DFT results

Calculations on cubic sodium molybdate with an optimally tuned hybrid (PBE-based) yield a tuned share of exact exchange at short range of 24.3 % and a spread of the Wannier function that it's tuned on of 1.06 Å².
Calculations on Pb13TcS14 (No. 148) with r2SCAN+rVV10 yield an energy of formation of -0.58 eV/atom.
With r²SCAN, we obtain for Al2Si8C7N3 (No. 115) a net moment of 0.00 μB/atom.
With r²SCAN, we obtain for LuTi6C3O6 (No. 162) an energy of formation of -2.47 eV/atom.
Calculations on B4As3S4 (No. 149) with G0W0 with spin-orbit coupling yield a theoretical band gap of 2.34 eV.
With r²SCAN, we obtain for the Hf3GeSi5 (001) surface (No. 63) a work function of 4.48 eV.
Calculations on GdAgHg2Cd12S16 (No. 121) with HSE06 yield a theoretical band gap of 1.70 eV.
With r2SCAN+rVV10, we obtain for interstitial H in In4SbTe3 (Pm-3m) (remark: in a cell of 8 atoms) a binding energy of one added H atom of -0.72 eV and a volume that one added H atom takes up of 12.6 Å³.
With the study of doping limits (r2SCAN, against HSE06's band edges), we obtain for cubic cadmium peroxide a p-type doping limit above the valence-band top of -0.80 eV and a n-type doping limit below the conduction-band bottom of 1.25 eV.
Calculations on Ba2PdI2 (No. 164) with r2SCAN+rVV10 yield an energy of formation of -1.30 eV/atom.
With r²SCAN, we obtain for Co3Al4 (No. 230) an energy of formation of -0.42 eV/atom.
Calculations on LaMn2SiN (No. 63) with r²SCAN yield an energy of formation of -0.88 eV/atom.
Calculations on K2SrTeI2 (No. 72) with HSE06 yield a theoretical least direct gap of 3.55 eV.
With r2SCAN+U+rVV10, we obtain for the (111) surface of Cu2O (cuprous oxide) (No. 57) an ionization energy of 5.18 eV. In experiments on Cu2O (cuprite, simple cubic, Pn-3m), the ionisation energy is 5.54 eV ((111) face, 300 K, photoemission with 6 eV laser light).
With r2SCAN+rVV10, we obtain for MoB2S4 (No. 156) a volume of 15.6 Å³/atom.
With HSE06, we obtain for KTl3Zn2B4O10 (No. 2) a theoretical least direct gap of 4.01 eV.